Simulation summary

compound, space group, functional, result, measured
VMn, Pm-3m, r²SCAN, crystallographic density Dx 6.68 g/cm3; ΔE vs. competing phases -57 meV per atom; atomisation energy per atom 4.17 eV/atom; DOS at EF 0.62 per eV per atom, -
Pd1 Th1, "Pnma, #62", r²SCAN, volume per atom 24.4 Å3/atom, volume = 24.25 Å³/atom (diffraction)
Na2S, P-62m, HSE, calculated smallest valence-to-conduction band separation at the same k-point 2.98 eV, -
Rb1 S3, "C2, #5", r2SCAN+rVV10, ΔE vs. competing phases 21 meV per atom, -
Ga1 S2 Tl1, "I4/mcm, #140", HSE, volume per atom 24.4 Å3/atom, -
Ge1 H3 Rb1, "P21/m, #11", r²SCAN, crystallographic density Dx 2.83 g/cm3; ΔE vs. competing phases -36 meV per atom; atomisation energy per atom 2.52 eV/atom, -
PbZrS3, Pnma, r2SCAN+rVV10, crystallographic density Dx 5.65 g/cm3; ΔE vs. competing phases 33 meV per atom; atomisation energy per atom 4.99 eV/atom, -
ordered Mg0.5Zn0.5SnO3, "R3, #146", HSE, ΔEf -1.86 eV/atom, -
O1 Sn1, "Pmn21, #31", HSE, calculated smallest valence-to-conduction band separation at the same k-point 2.77 eV, O1 Sn1 (P4/nmm): smallest direct gap = 2.27 eV
PbMo2O6, P4/mmm, "r2SCAN, from the optical spectrum", Drude plasma energy ħω_p 4.24 eV, -
As1 Ca1 F1 Ga1, "R-3m, #166", r²SCAN, volume per atom 19.4 Å3/atom, -
H6 Li1 Ni2 Sc1, "Fm-3m, #225", PET-OMat, thermal pressure coefficient at 300 K from a machine-learning potential 2.83 MPa/K, -